DFT results

Q: What does MACE-MPA-0 (machine-learned potential) give for KCo2In9 (P6/mmm)?
A: The heat of formation is -0.06 eV per atom.

Task: estimate the PET-OMat-S (machine-learned potential) result for a free-standing 2D crystal of NbSnS3Se (Cm) (1L) (remark: doubtful: it includes the strain energy of another functional's geometry).
Answer: heat of formation -0.61 eV per atom

Q: What does LDA give for ordered HgS0.2Te0.8 (Imm2)?
A: The heat of formation is -0.16 eV per atom.

Q: What does r²SCAN+D3(BJ) give for In3Al2P3As2 (Cm) (remark: doubtful: it includes the strain energy of another functional's geometry)?
A: The heat of formation is -0.47 eV per atom.

Task: estimate the GGA-PBEsol result for PtNiGe (I-4m2) (remark: doubtful: it includes the strain energy of another functional's geometry).
Answer: heat of formation -0.30 eV per atom

Task: estimate the r²SCAN+D4 result for Bi5SbSeTe8 (Cm) (remark: doubtful: it includes the strain energy of another functional's geometry).
Answer: heat of formation -0.25 eV per atom

Q: What does AM05 give for In3PAs2 (P3m1) (remark: doubtful: it includes the strain energy of another functional's geometry)?
A: The heat of formation is -0.23 eV per atom.

Q: What does GGA-PBE give for HfNbCN (P3m1) (remark: doubtful: it includes the strain energy of another functional's geometry)?
A: The heat of formation is -1.13 eV per atom.

Q: What does revPBE give for WMoS4 (Cmmm) (remark: doubtful: it includes the strain energy of another functional's geometry)?
A: The heat of formation is -0.35 eV per atom.

Task: estimate the r²SCAN+rVV10 result for NiCuAg (Cmcm) (remark: doubtful: it includes the strain energy of another functional's geometry).
Answer: heat of formation 0.19 eV per atom

Task: estimate the r²SCAN result for NaLiH4N2 (Fdd2) (remark: doubtful: it includes the strain energy of another functional's geometry).
Answer: heat of formation -0.46 eV per atom

Q: What does LDA give for bismuth telluroiodide (BiTeI) (P3m1)?
A: The heat of formation is -0.52 eV per atom.
Measurements on it find a formation enthalpy of -82.58 kJ/mol (298 K, EMF data of Aliev and Babanly 2008).

Task: estimate the GGA-PBE result for spinel germanium nitride.
Answer: heat of formation 0.08 eV per atom
Experimentally, Ge3N4 (phase not stated) has a formation enthalpy of -15.1 kcal/mol (298 K).

Q: What does GGA-PBEsol give for GdNi5 (P6/mmm)?
A: The heat of formation is -0.31 eV per atom.
As measured, it has a formation enthalpy of -165 kJ/mol (powder, direct synthesis calorimetry).

Task: estimate the PET-OMat-S (machine-learned potential) result for ordered InAs0.25Sb0.75 (P-43m).
Answer: heat of formation -0.13 eV per atom

Task: estimate the r²SCAN+D3(BJ) result for BiSb3S2Te4 (Cm) (remark: doubtful: it includes the strain energy of another functional's geometry).
Answer: heat of formation -0.20 eV per atom

Q: What does PET-OMat-S (machine-learned potential) give for InAlGa3Sb5 (Pm)?
A: The heat of formation is -0.12 eV per atom.

Q: What does MS2 give for antimony telluride (Sb2Te3) (Pnma) (remark: doubtful: it includes the strain energy of another functional's geometry)?
A: The heat of formation is -0.08 eV per atom.
When Sb2Te3 (rhombohedral, R-3m) is measured, the formation enthalpy is -56.5 kJ/mol (298 K).

Task: estimate the PW91 result for Sn2Sc2Te5 (Cm) (remark: doubtful: it includes the strain energy of another functional's geometry).
Answer: heat of formation -0.76 eV per atom

Q: What does LDA give for low-temperature Ni3Sn2 (remark: doubtful: it includes the strain energy of another functional's geometry)?
A: The heat of formation is -0.21 eV per atom.
As measured, Ni3Sn2 (phase not stated) has a formation enthalpy of -0.399 eV/atom (298 K).

Task: estimate the GGA-PBE result for ordered Si0.5Ge0.25Sn0.25 (Cm) (remark: doubtful: it includes the strain energy of another functional's geometry).
Answer: heat of formation 0.11 eV per atom

Q: What does r²SCAN+D3(BJ) give for InAlS3 (R32)?
A: The heat of formation is -1.05 eV per atom.

Task: estimate the GGA-PBE result for Li3AgAuF5 (Imm2) (remark: doubtful: it includes the strain energy of another functional's geometry).
Answer: heat of formation -2.18 eV per atom

Task: estimate the GGA-PBE result for Sn2Ge2SeTe3 (Cm).
Answer: heat of formation -0.21 eV per atom